Computed values

In3P2As (space group P3m1), Ge substituting for P (site 1 of 2), 12.5% Ge; DFT (PBEsol) (remark: doubtful); net spin moment of the cell: 0.166 μB; largest spin moment on one atom: 0.021 μB
MoTe2, neutral Mo vacancy in a sheet, 36-atom cell; DFT (PBEsol); work function: 4.5 eV
HfN2Ti (space group #187); DFT (PBEsol); density of states within about 0.4 eV of the Fermi level: 0.272 states/eV per atom
CdHg3S3Se3Zn2 (space group #157), neutral S_{Se}, 36-atom cell, from the pure elements; DFT (r2SCAN); formation energy: -0.1 eV
NiAs-type MgTe(10-10) slab, 7.2 Å film; hybrid DFT (HSE06); electron affinity: 3.9 eV
SnTe2 (space group #141), neutral V_{Te}, 24-atom cell, Sn-rich; DFT (r2SCAN); formation energy: -0.1 eV
CGa2O(11-20) slab (space group #156), 10.0 Å film; DFT (r2SCAN) (remark: doubtful: it includes the strain energy of another functional's geometry); surface energy: 1.1 J/m²
GaAlP2 (space group Pmn21), (100) surface, 5.8 Å film; HSE06@PBE; electron affinity: 4.3 eV
ZnSiTe3 (space group R3m), sheet, 2 layers; WC (remark: doubtful); work function: 4.6 eV
Ta2NbC3 (space group P-3m1); DFT (PBE) (remark: without LO-TO splitting); highest zone-center phonon: 651 cm⁻¹
B27 BFe(001) slab, 6.0 Å film; DFT (PBE); surface energy: 2.7 J/m²
full-Heusler GeMnNi2(110) slab, 8.1 Å film; DFT (PBEsol); magnetic moment: 1.0 μB per atom
Ge3O8Si (space group #12), Bi_{Ge} (site 1 of 2), 1 in 9; DFT (PBEsol) (remark: doubtful); net spin moment of the cell: 0.926 μB
pyrite-type RuS2; B3LYP; theoretical widest gap near the Fermi level: 2.162 eV; theoretical gap between filled and empty levels: 2.162 eV; vs measured: band gap = 1.22 eV (single crystal, optical absorption)
C3Nb2Ta(001) slab (space group #71), 9.5 Å film; DFT (PBEsol) (remark: doubtful: it includes the strain energy of another functional's geometry); surface energy: 3.3 J/m²
CoSiV (space group #216); DFT-LDA; theoretical widest gap near the Fermi level: 0.517 eV; theoretical gap between filled and empty levels: 0.517 eV
cubic AlN (space group #216); MACE-MPA-0+D3(BJ) (machine-learned potential); volume: 11 Å³ per atom; vs measured: AlN (P63mc): volume = 10.43 Å³/atom (diffraction)
IrPd3(10-10) slab (space group #164), 4.7 Å film; rVV10; work function: 5.5 eV
As8Mo2NbTa (space group #8); DFT-LDA; volume: 17 Å³ per atom
Bi2S3Sb2SeTe2 (space group #8); PBE+D3(BJ); volume: 27 Å³ per atom
HfSi4Ta2Zr (space group #25), neutral Hf_{Ta} (site 1 of 2), 32-atom cell, from the pure elements; DFT-LDA; formation energy: -0.3 eV
Al2CoIr (space group #123); DFT (PBEsol); volume: 12 Å³ per atom
Al3B5N8 (space group #8), S_{N} (site 4 of 6), 1 in 16; DFT (r2SCAN); net spin moment of the cell: 1 μB; largest spin moment on one atom: 0.234 μB
Ge2W (space group #139); DFT-LDA; density of states within about 0.4 eV of the Fermi level: 0.271 states/eV per atom